DFT results

molybdenum hydride MoH in P42/mmc by PBEsol → density 8.710 g/cc, mean nearest-neighbor separation 1.818 Å, lattice parameter a 2.934 Å, c 4.295 Å, Mo-site bond length averaged over the 4 nearest neighbours 1.818 Å
ordered GaSb0.8As0.2 in R3m by revTPSS (remark: doubtful) → mean density of states in a window of roughly ±0.2 eV centred on EF 0.025 states/eV per atom
hafnium niobium nitride HfNbN2 in R-3m by PBE → density 11.06 g/cc, mean nearest-neighbor separation 2.229 Å, lattice parameter a 3.167 Å, c 15.52 Å, Hf-site bond length averaged over the 6 nearest neighbours 2.219 Å
gold gallium aluminum oxide Au2GaAlO4 in P-3m1 by SevenNet-l3i5 (machine-learned potential) → elastic tensor component C44 35.46 GPa
Ag-Pb compound AgPb3 in I4/mmm, (100) in-plane biaxial strain of +1.5% by EAM (force field) → mean atomic volume 26.9 Å3/atom
potassium tantalum niobium oxide K3TaNb2O9 in P4mm, +2% strain applied along the [110] axis by PBEsol → mean atomic volume 12.8 Å3/atom
lithium iron germanide LiFe6Ge4 in R-3m by PBEsol → lattice parameter a 4.960 Å, c 19.14 Å, density 7.725 g/cc, mean nearest-neighbor separation 2.426 Å, minimum first-shell distance around Li 2.432 Å, distance from Li to its farthest first-shell neighbor 2.432 Å; vs observed: a = 5.045, c = 19.66 Å (diffraction); LiFe6Ge4 (monoclinic, C2/m): density = 7.1 g/cm³ (directly measured, not X-ray density)
titanium molybdenum aluminum carbide TiMoAlC in P-3m1, at 6 GPa by PET-OMat-S (machine-learned potential) → mean atomic volume 13.2 Å3/atom
monoclinic InGaO3, (001) in-plane biaxial strain of +0.8% by PBEsol → mean atomic volume 12.5 Å3/atom; vs observed: unstrained InGaO3 (P63/mmc): volume = 11.42 Å³/atom (diffraction)
calcium titanium manganese oxide Ca2TiMnO6 in P4/mmm by r²SCAN (remark: not the ground state) → maximum local spin moment 2.668 μ_B
copper bismuth oxide CuBiO2 in Immm, ε_biax = -2.25% in the (010) plane, all other strains zero by vdW-DF-C09 → strain-induced change in total energy 11.69 meV per atom, average in-plane normal stress (+ tensile, − compressive) -5.332 GPa
TaMo2S5Se, 2D sheet by vdW-DF-cx → calculated E_gap 0.00 eV